First-principles data

- cubic NbPtGa in #216: DFT (PBEsol) bulk modulus 184 GPa
- tetragonal Hf2MoRu in #123: PET-OMAD-S (machine-learned potential) elastic stiffness constant C44 44.77 GPa, Voigt-Reuss-Hill Poisson ratio ν_VRH 0.357, vL (polycrystal) 4.173 km/s, polycrystalline transverse sound velocity 1.970 km/s, Debye temperature from elastic wave velocities 256.3 K
- cubic HfFe5 in #216: PET-OMat-S (machine-learned potential) frequency of the lowest Γ-point optical mode (negative values denote imaginary frequencies) 146.7 cm⁻¹
- wolframite-type NiMoO4 in P2/c, +1% biaxial strain in the (010) plane: DFT (PBEsol) (remark: not the ground state; doubtful: the gap is so narrow that the bands may be crossed or inverted) computed energy band gap 0.1 eV; vs observed: unstrained NiMoO4 (P2/c): band gap 1.7 eV (polycrystal, 295 K, optical reflectance edge)
- monoclinic Sr2NiI6 in #12: rVV10 GH 11.27 GPa, E_VRH 29.14 GPa, largest single-site spin moment (m_max) 1.304 μB, Voigt-Reuss-Hill Poisson ratio ν_VRH 0.293
- tetragonal AuGaSe2 in #122: DFT (r2SCAN) highest Gamma-point phonon wavenumber of the calculated cell 236.2 cm⁻¹
- NiRhSi4 in P4/mmm: DFT (r2SCAN) GH 54.55 GPa, E_VRH 148.0 GPa, highest Gamma-point phonon wavenumber of the calculated cell 432.3 cm⁻¹, ΔE_mix vs. Fm-3m NiSi2 and Fm-3m RhSi2 -29.15 meV/atom, Voigt-Reuss-Hill Poisson ratio ν_VRH 0.357, vL (polycrystal) 6.707 km/s
- Tl2Sn2S3 in C2/m: mBEEF hole effective mass mh* harmonically averaged over directions 0.194 m_0
- tetragonal Ru2ZrGe in #123: hybrid DFT (HSE06) computed energy band gap 0.0 eV
- Bi2O2Se in I4/mmm: DFT (PBEsol) (remark: without LO-TO splitting) top zone-centre optical mode 431 cm⁻¹
- Te2Se in R3m, -2.4% biaxial strain in the (0001) plane: MN15 computed energy band gap 1.7 eV
- In5Ga2Sb3As4 in R3m, -2.4% uniaxial strain along [0001]: DFT (PBEsol) (remark: without LO-TO splitting) top zone-centre optical mode 246 cm⁻¹
- trigonal LuSnSbO6 in #149: DFT (PBEsol) static k value 13
- trigonal MnTe2 in #164: BEEF-vdW net magnetization 1.0 μB per atom
- rhombohedral In3Al2NP4 in #160: PET-OMAD-S (machine-learned potential) (remark: without LO-TO splitting) top zone-centre optical mode 685 cm⁻¹
- rhombohedral RbN3 in #166: SG4 computed energy band gap 4.3 eV
- α-WC, +2.4% uniaxial strain along [0001]: HSE12+SOC volume 10 Å³/atom; vs observed: unstrained WC (P-6m2): volume 10.38 Å³/atom (300 K, diffraction)
- cubic SrLaAuGa in #216, on the lattice of CaLaAuGa: DFT (PBEsol) (remark: without LO-TO splitting) top zone-centre optical mode 147 cm⁻¹
- AlB4N3P2 in Imm2: DFT (r2SCAN) (remark: without LO-TO splitting) top zone-centre optical mode 1000 cm⁻¹
- orthorhombic NbIr5 in #65: PBEsol+DMFT highest long-lived on-site d-electron moment in the paramagnetic (PM) phase 0.057 μB, largest instantaneous d-shell magnetic moment 1.686 μB, ratio of the quasiparticle effective mass to the band mass 1.005
- rhombohedral CrAlGa3 in #166: SevenNet-0 (machine-learned potential) volume 18 Å³/atom
- Mg2Cd4S5Se in Pmm2: DFT (PBEsol) conduction-band effective mass 0.25 m_0
- HfGaAl2 in P4/mmm: DFT (PBEsol) volume 17 Å³/atom
- monoclinic CdSc2In in #12: hybrid DFT (HSE06) volume 22 Å³/atom
- monoclinic Y2LuF3Br6 in #12: rVV10 bulk modulus 27 GPa
- rhombohedral CuAl4Si in #166: DFT (PBEsol) formation energy per atom 0.0 eV per atom
- KRhS2 in P-3m1: RPA@r2SCAN formation energy per atom -1.0 eV per atom
- cubic Na2OsZnC6N6 in #225: DFT (PBEsol) (remark: without LO-TO splitting) top zone-centre optical mode 2162 cm⁻¹
- ScBiS3 in R3c, +0.8% uniaxial strain along [1-100]: PET-OMAD-S (machine-learned potential) (remark: without LO-TO splitting) top zone-centre optical mode 330 cm⁻¹
- cubic HfCu4Au in #216: MACE-MPA-0 (machine-learned potential) vL (polycrystal) 4.364 km/s, polycrystalline transverse sound velocity 2.274 km/s, Debye temperature from elastic wave velocities 314.7 K
- trigonal B6P2AsSb3 in #156: HISS computed energy band gap 0.9 eV
- tetragonal AcZn2VN4 in #121, +2% uniaxial strain along [001], other dimensions held: DFT (r2SCAN) static k value 22